Simulation summary

crystal; symmetry; system; method; remark; result; measured
ZnGa2GeN4; I-42m; -; HSE; -; computed minimum direct band gap 3.041 eV; ZnGa2GeN4 (alloy, P63mc): band gap = 3.02 eV
In2Pb2S3Po2; No. 164; -; r²SCAN+rVV10; -; atomic volume 28.3 Å³/atom; -
C6Br6; No. 14; -0.75% isotropic strain within the (100) plane; r²SCAN50; -; computed bandgap energy 6.23 eV; -
SnSi7C2Ge6; R3m; -1.6% biaxial strain in the (0001) plane; GGA-PBEsol; -; "energy difference ΔE with respect to the unstrained lattice 6.286 meV atom⁻¹; mean in-plane stress (negative in compression) -3.360 GPa"; -
Ti2TaS2Se4; No. 8; with the lattice vectors of TaSn2S2Se4; GGA-PBEsol; -; "electronic density of states near the Fermi level (within about 0.2 eV) 0.695 states/eV per atom; spin polarisation in the vicinity of the Fermi level 62.77 %; highest spin moment of any atom 0.421 μB"; -
Ga2Fe3Ti; No. 123; -; PET-OMat-S (machine-learned potential); -; formation enthalpy -0.21 eV/atom; -
SbGa4PAs4; R3m; -; PET-MAD-S 1.6 (machine-learned potential); -; lowest ω_opt(Γ) (< 0 if imaginary) 21.91 cm⁻¹; -
Ga2PSb; P3m1; -; HISS; -; computed bandgap energy 0.33 eV; -
LiGeBiTe3; P3m1; -; MS2; -; computed minimum direct band gap 1.006 eV; -
CeBaGe2; No. 63; -; PET-OMat-S (machine-learned potential); -; atomic volume 29.6 Å³/atom; -
strontium titanate (SrTiO3); No. 99; -; GGA-PBEsol; -; conduction-band effective mass 0.55 m_e; SrTiO3 (Pm-3m): electron mass = 1.8 mₑ (roughly, a density-of-states mass, at light doping, below 9 K, from the electronic specific heat, on Nb-doped single crystals)
SiGe4C3; No. 121; +3% isotropic strain within the (100) plane; rSCAN; -; "energy difference ΔE with respect to the unstrained lattice 21.13 meV atom⁻¹; mean in-plane stress (negative in compression) 7.973 GPa"; -
Ir3Si; I4/mcm; +1.5% biaxial strain in the (001) plane; MS1; -; "electronic density of states near the Fermi level (within about 0.2 eV) 0.573 states/eV per atom; energy difference ΔE with respect to the unstrained lattice 9.896 meV atom⁻¹; mean in-plane stress (negative in compression) 7.590 GPa"; -
C2H4O2SSe; Pc; -; DD-PBE0; -; computed minimum direct band gap 6.241 eV; -
D022 vanadium trialuminide; -; -; TPSS; -; computed bandgap energy 0.00 eV; -
Al4Fe5Si; No. 123; -; PET-OMat-S (machine-learned potential); without LO-TO splitting; highest optical phonon frequency at Γ 363 cm⁻¹; -
YSc2Al2N5; R3m; -2% biaxial strain in the (0001) plane; GGA-PBEsol; doubtful: the gap is so narrow that the bands may be crossed or inverted; computed bandgap energy 0.04 eV; -
CdAg2GeSe3Te; No. 8; uniaxial [100] strain of -1%; GGA-PBEsol; -; "energy difference ΔE with respect to the unstrained lattice 0.436 meV atom⁻¹; uniaxial normal stress (compression negative) -0.450 GPa"; -
Zn4Pd3CoSr2; No. 115; -; MS-PBEl; -; "electronic density of states near the Fermi level (within about 0.2 eV) 0.459 states/eV per atom; spin polarisation in the vicinity of the Fermi level -23.58 %; highest spin moment of any atom 1.700 μB"; -
T-yttrium niobate; -; at a pressure of 4 GPa; GGA-PBEsol; -; computed minimum direct band gap 4.026 eV; YNbO4 (C2/c) at ambient pressure: band gap = 4.4 eV (transmittance)
Zn4NbSc; No. 216; -; PET-OMat-S (machine-learned potential); -; "polycrystalline P-wave velocity 5.109 km/s; shear sound speed (polycrystalline) 2.955 km/s; θD from elastic constants 386.4 K"; -
Mo4RuNb3; No. 123; -; MACE-MPA-0 (machine-learned potential); without LO-TO splitting; highest optical phonon frequency at Γ 247 cm⁻¹; -
La2NiCd4Ge2; I4/mmm; -; r²SCAN; -; "volumetric mass density 7.351 g/cc; average nearest-neighbor distance 2.850 Å; a-axis lattice constant 4.400 Å; cell parameter along the c axis 21.73 Å; Cd-site bond length averaged over the 11 nearest neighbours 3.055 Å"; -
Rb2LiRhF6; Fm-3m; -; r²SCAN; -; "photon energy at which the absorption coefficient reaches 10 μm⁻¹ 5.542 eV; optical reflectivity at a wavelength of 589 nm 6.163 %; real part of the complex refractive index at 589 nm 1.661; Im(ñ) at 589 nm 0.000; real part of the complex refractive index at 193 nm 2.048; Im(ñ) at 193 nm 0.104"; -